How well do first-principles methods describe Cu2(CH4N2S)(CN)2 (P21)?

Volume. Calculations give 12.09 Å³/atom with DFT (r2SCAN). Experiment gives 11.89 Å³/atom (293 K, diffraction).